Calculated properties

Within MACE-MPA-0 (machine-learned potential), BaIrRhO6 (P312) (remark: without LO-TO splitting) is found to have a highest zone-center phonon frequency of 600 cm-1.
Within DFT-PBEsol, strontium selenate (I41/amd) is found to have a lowest optical phonon at the zone centre (negative if imaginary) of 61.62 cm⁻¹, a mean lattice thermal conductivity at 300 K of 4.317 W/(m K), a lattice thermal conductivity across the c axis at 300 K of 3.216 W/(m K), a lattice thermal conductivity along the c axis at 300 K of 6.518 W/(m K) and a mean lattice thermal conductivity at 300 K with a single isotope of each element of 4.347 W/(m K).
Within PET-OMAD-S (machine-learned potential), stannite Cu2HgGeS4 (I-42m) is found to have a volume of 19 Å³/atom. As measured, it has a volume of 19.84 Å³/atom (diffraction).
Within DFT-PBEsol, Cd3AlB8 (P6/mmm) is found to have a formation energy of 0.3 eV/atom.
Within vdW-DF, Cs2MoO2S2 (C2/c) (-2.4% biaxial strain parallel to (001)) is found to have a volume of 29 Å³/atom.
fluorite-type CrO2 (Fm-3m) was studied in LDA+U, where its net magnetic moment equals 0.7 μB/atom. Experimentally, CrO2 (P42/mnm) has a saturation moment per atom of 0.677 μB (0 K).
Within DFT-PBEsol, Hf2Mo (I4/mmm) (on the lattice of Ti2Mo) (remark: without LO-TO splitting) is found to have a highest zone-center phonon frequency of 208 cm-1.
L10 AuCu (P4/mmm) ([100] axis strained uniaxially by -1%) was studied in PET-OMAD-S (machine-learned potential), where its lowest optical phonon at the zone centre (negative if imaginary) equals 141.9 cm⁻¹.
BAl4As4Sb (Imm2) was studied in HSE12, where its theoretical smallest direct gap equals 1.394 eV.
Ta2TiMoP4 (Pmm2) was studied in rev-vdW-DF2, where its density of states within about 0.2 eV of the Fermi level equals 0.245 states/eV per atom.
Within DFT-PBEsol, MgPb2S2Se (I4/mmm) (P = 2 GPa) (remark: without LO-TO splitting) is found to have a highest zone-center phonon frequency of 282 cm-1.
zirconium monotelluride (P4/nmm) was studied in PET-OMAD-S (machine-learned potential) (remark: doubtful: it relaxed to a cell whose proportions differ from the given one's by over 8%), where its elastic constant C44 equals 14.25 GPa, its Poisson's ratio (Hill average) equals 0.177, its longitudinal speed of sound in a polycrystal equals 3.279 km/s, its transverse speed of sound in a polycrystal equals 2.055 km/s and its elastic Debye temperature equals 228.1 K.